- Hf1 Mg1 N2 (space group R-3m, no. 166): PBEsol on HSE06 bands + spin-orbit coupling isotropically averaged electron mobility μe at 300 K 282.5 cm2/V·s, basal-plane electron mobility at 300 K 288.8 cm2/V·s, c-axis component of the electron mobility tensor at 300 K 269.9 cm2/V·s, p-type carrier mobility at 300 K (orientational average) 100.3 cm2/V·s, hole drift mobility μp (⊥ c, T = 300 K) 124.3 cm2/V·s, hole mobility μh along [001] at 300 K 52.16 cm2/V·s
- Ge1 Li2 Se2 Te2 Zn1 (space group P1, no. 1): vdW-DF-C09 hole effective mass mh* harmonically averaged over directions 0.342 m_0
- WCo2Ni (space group P4/mmm): r2SCAN atomic volume 11.4 Å3/atom
- S4 Sn1 Zr1 (space group P-3m1, no. 164), 2 + 2 superlattice: rev-vdW-DF2 calculated electronic band gap 0.86 eV
- Au1 Bi1 Sr1 (space group Cmc21, no. 36): PET-MAD-S 1.6 (machine-learned potential) atomic volume 30.0 Å3/atom [experiment: Au1 Bi1 Sr1 (P63/mmc): volume 28.80 Å³/atom (diffraction)]
- Ir1 Mg1 Nb1 Ni1 (space group F-43m, no. 216): SevenNet-l3i5 (machine-learned potential) (remark: without LO-TO splitting) maximum zone-center phonon frequency (no LO-TO splitting) 293 cm-1
- Ga2 In2 S3 Se1 (space group Cm, no. 8), +1% biaxial strain in the (100) plane: HSE06+D3(BJ) atomic volume 24.1 Å3/atom
- Pb1 Sr4 Te5 (space group I4/mmm, no. 139): PBEsol hole effective mass mh* harmonically averaged over directions 0.209 m_0, shear modulus (VRH average) 21.73 GPa, Young's modulus (Voigt–Reuss–Hill average) 54.59 GPa, elastic tensor component C11 66.04 GPa, elastic tensor component C12 36.36 GPa
- In1 V5 (space group Cmmm, no. 65): r²SCAN+SOC atomic volume 14.5 Å3/atom
- F6 K1 La1 Sn1 (space group P3, no. 143): HSE06 elastic tensor component C13 25.84 GPa, elastic tensor component C33 100.3 GPa, elastic tensor component C44 22.54 GPa, Hill-averaged Poisson ratio 0.293, longitudinal sound velocity vl (polycrystalline) 3.787 km s⁻¹, S-wave velocity of the polycrystalline material 2.049 km s⁻¹
- Se1 Te1 Y2 (space group P4mm, no. 99), on the lattice of In2TeSe: PBEsol near-Fermi-level density of states (DOS, window half-width ≈ 0.2 eV) 0.591 states/eV per atom, average Fermi velocity 5.130 10⁵ m/s, directionally averaged bare plasma frequency 4.222 eV, intraband plasma energy for polarisation parallel to the basal plane 4.595 eV, c-axis Drude plasma frequency 3.354 eV, (ρλ)_avg over directions 16.79 10⁻¹⁶ Ω m²
- O4 Si1 Sn1 (space group P2221, no. 17): HSE06 unit-cell parameter a 5.306 Å, lattice parameter b 8.207 Å, lattice parameter c 5.049 Å, ρ 3.184 g/cm³, mean NN distance 1.721 Å
- Ba1 Hf1 N2 (space group I-42d, no. 122): r²SCAN+D3(BJ) (remark: doubtful) average electron effective mass 0.84 m_0
- Br3 Ca1 Cl3 Sb1 Tl1 (space group P1, no. 1): LDA (remark: doubtful: it includes the strain energy of another functional's geometry) mixing enthalpy with respect to P312 CaTlSbCl6 and P312 CaTlSbBr6 -1.008 meV per atom
- Hf1 Re1 Ti2 (space group Immm, no. 71): MS0 atomic volume 17.3 Å3/atom
- Al2 As7 In5 (space group R3m, no. 160): HLE16 calculated electronic band gap 0.47 eV